Calculated properties

Compound, Space group, Method, Bulk modulus B [GPa], experimental value
Sr₂Bi₂Se₅, P3̄m1, r2SCAN+rVV10, 36.4, -
Sc2RuAl3, P63/mmc, r2SCAN, 118, -
Rb2HfF6, P-3m1, r2SCAN, 28.0, -
C₁₆H₁₂CuN₈, C2/c, r2SCAN+rVV10, 13.8, -
ZrTiO4, P2/c, r2SCAN, 188, "ZrTiO4 (columbite-type (alpha-PbO2), disordered cations, Pbcn): bulk modulus 144 GPa (ceramic, 300 K, high-pressure x-ray diffraction)"
Sr₈CuGa₂, C2/m, r2SCAN, 17.6, -
AgSc(SeO₄)₂, C2/m, r2SCAN, 24.0, -
Ca₅Zn₂Ga, I4/mcm, r2SCAN, 31.7, -